{"compound": "Na3TeO3F3", "space_group": "R3, No. 146", "method": "r²SCAN", "average volume per atom [Å³/atom]": 13.3}
{"compound": "CaGeC", "space_group": "P4/nmm, No. 129", "method": "SCAN", "average volume per atom [Å³/atom]": 18.0}
{"compound": "TiPdAuIn", "space_group": "F-43m, No. 216", "method": "r2SCAN+D3(BJ)-ATM+SOC", "average volume per atom [Å³/atom]": 17.0}
{"compound": "CaNiCu2", "space_group": "R3m, No. 160", "method": "vdW-DF-cx", "average volume per atom [Å³/atom]": 17.1}
{"compound": "Fr4Au4Se3S", "space_group": "Imm2, No. 44", "system": "at 1.5 GPa", "method": "PET-MAD-S 1.6 (machine-learned potential)", "average volume per atom [Å³/atom]": 34.7}
{"compound": "Mg2NbN3", "space_group": "C2/c", "method": "PBEsol", "average volume per atom [Å³/atom]": 12.2}
{"compound": "Tl3VO4", "space_group": "Imm2, No. 44", "system": "+1.5% uniaxial strain along [100]", "method": "MACE-MPA-0 (machine-learned potential)", "average volume per atom [Å³/atom]": 22.1}
{"compound": "A15 V3Ga", "space_group": "Pm-3n, No. 223", "system": "+1.5% biaxial strain in the (001) plane", "method": "r²SCAN", "average volume per atom [Å³/atom]": 13.6}
{"compound": "Ag2ZnPbS4", "space_group": "I-42m, No. 121", "system": "at 3 GPa", "method": "optPBE-vdW", "average volume per atom [Å³/atom]": 23.5}
{"compound": "NbO", "space_group": "Pm-3m, No. 221", "system": "-1% uniaxial strain along [111]", "method": "r²SCAN", "average volume per atom [Å³/atom]": 12.5, "expt.": "unstrained NbO (Pm-3m): volume 12.44 Å³/atom (diffraction)"}
{"compound": "Ni5Al3", "space_group": "Cmmm", "system": "+1% biaxial strain in the (100) plane", "method": "r²SCAN", "average volume per atom [Å³/atom]": 11.4}
{"compound": "Ni7Ag", "space_group": "Fm-3m, No. 225", "method": "PBEsol", "average volume per atom [Å³/atom]": 11.2}
{"compound": "Sr2Bi2O2S3", "space_group": "C2/m, No. 12", "method": "r²SCAN", "average volume per atom [Å³/atom]": 22.9}
{"compound": "In4Se2S", "space_group": "R-3m, No. 166", "system": "at 1.5 GPa", "method": "LDA", "average volume per atom [Å³/atom]": 23.2}
{"compound": "GeP2", "space_group": "Pa-3, No. 205", "method": "LDA", "average volume per atom [Å³/atom]": 17.0}
{"compound": "Sc3Ni2Zn", "space_group": "P4/mmm, No. 123", "method": "PBEsol", "average volume per atom [Å³/atom]": 16.1}
{"compound": "NbTiCN", "space_group": "R3m, No. 160", "system": "at 7.5 GPa", "method": "PET-OMat-S (machine-learned potential)", "average volume per atom [Å³/atom]": 10.3}
{"compound": "ordered Si0.5Sn0.25Ge0.25", "space_group": "Cc, No. 9", "system": "-1% uniaxial strain along [001]", "method": "LDA", "average volume per atom [Å³/atom]": 22.8}
{"compound": "AlGa3Se6", "space_group": "P1", "method": "B3LYP", "average volume per atom [Å³/atom]": 27.3}
{"compound": "Ta2W2Ti", "space_group": "I4mm, No. 107", "method": "HSE06", "average volume per atom [Å³/atom]": 16.8}
{"compound": "KTlCu4Nb2S8", "space_group": "Pm, No. 6", "method": "PET-MAD-S 1.6 (machine-learned potential)", "average volume per atom [Å³/atom]": 23.4}
{"compound": "MgCeCo2P2", "space_group": "P-3m1, No. 164", "method": "SevenNet-l3i5 (machine-learned potential)", "average volume per atom [Å³/atom]": 14.9}
{"compound": "L12 TiPd3", "space_group": "Pm-3m", "system": "+3% uniaxial strain along [111]", "method": "MEAM (force field)", "average volume per atom [Å³/atom]": 15.1, "expt.": "unstrained TiPd3 (Pm-3m): volume 13.94 Å³/atom (diffraction)"}
{"compound": "TaTiMo2P4", "space_group": "Amm2", "method": "r2SCAN+SOC", "average volume per atom [Å³/atom]": 14.9}